DFT results

crystal	symmetry	system	theory	remark	result	expt.
hexagonal lanthanum tribromide	-	bromine-site iodine, 1/18 substitution	DFT (PBEsol)	-	calculated largest energy gap near the Fermi level 2.934 eV; calculated energy separation between the highest filled and lowest empty states 2.934 eV	undoped LaBr3 (P63/m): optical gap = 5.4 eV (10 K, synchrotron luminescence excitation spectra)
zirconium(IV) molybdate	P3̄m1	molybdenum-site copper, 25% Cu doping	RS-DDH	doubtful	calculated largest energy gap near the Fermi level 1.921 eV	-
BaCaZnSb₂	Cmc2₁	neutral antimony-site vacancy (8-fold site), supercell of 30 atoms	r2SCAN meta-GGA	-	calculated largest energy gap near the Fermi level 0.575 eV; calculated energy separation between the highest filled and lowest empty states 0.000 eV	-
SrMoN₃	P1	nitrogen-site germanium (site 4 of 6), 1/18 substitution	r2SCAN+D3(BJ)-ATM	-	calculated largest energy gap near the Fermi level 0.412 eV; calculated energy separation between the highest filled and lowest empty states 0.412 eV	-
ordered In₀.₇₅Ga₀.₂₅P₀.₅As₀.₅	Fmm2	-	HSE06 hybrid DFT	-	calculated largest energy gap near the Fermi level 1.008 eV; calculated energy separation between the highest filled and lowest empty states 1.008 eV	-
ordered Cd₀.₅Hg₀.₂₅Zn₀.₂₅S	I4̄	neutral zinc on the mercury site, supercell of 32 atoms	HISS	-	calculated largest energy gap near the Fermi level 2.398 eV; calculated energy separation between the highest filled and lowest empty states 2.398 eV	-
Al2O3	Pbcn	-	DSH	-	calculated largest energy gap near the Fermi level 9.273 eV; calculated energy separation between the highest filled and lowest empty states 9.273 eV	Al2O3 (α, R-3c): band gap = 8.8 eV (direct)
distrontium stannate	P4₂/ncm	tin-site molybdenum, 1/4 substitution	SCAN0	doubtful	calculated largest energy gap near the Fermi level 3.055 eV	undoped Sr2SnO4 (Cmce): optical gap = 4.6 eV (roughly, at an unstated temperature, by optical absorption)
β-hafnium molybdate	-	-	HISS	-	calculated largest energy gap near the Fermi level 5.158 eV; calculated energy separation between the highest filled and lowest empty states 5.158 eV	-
KLaSiSe₄	P2₁	silicon-site indium, 1/4 substitution	HSE06 hybrid DFT	-	calculated largest energy gap near the Fermi level 2.424 eV; calculated energy separation between the highest filled and lowest empty states 0.000 eV	-
MnHfF₆	R3̄	hafnium-site lutetium, 1/4 substitution	HSE06 hybrid DFT	-	calculated largest energy gap near the Fermi level 4.770 eV; calculated energy separation between the highest filled and lowest empty states 0.000 eV; total spin moment per cell 19 Bohr magnetons; maximum spin magnetic moment on a single atom 4.666 Bohr magnetons	-
ordered Mg₀.₅Cd₀.₅Se₀.₂₅Te₀.₇₅	C2	neutral magnesium on the cadmium site (next to 4 Te), supercell of 32 atoms	DSH	-	calculated largest energy gap near the Fermi level 2.537 eV; calculated energy separation between the highest filled and lowest empty states 2.537 eV	-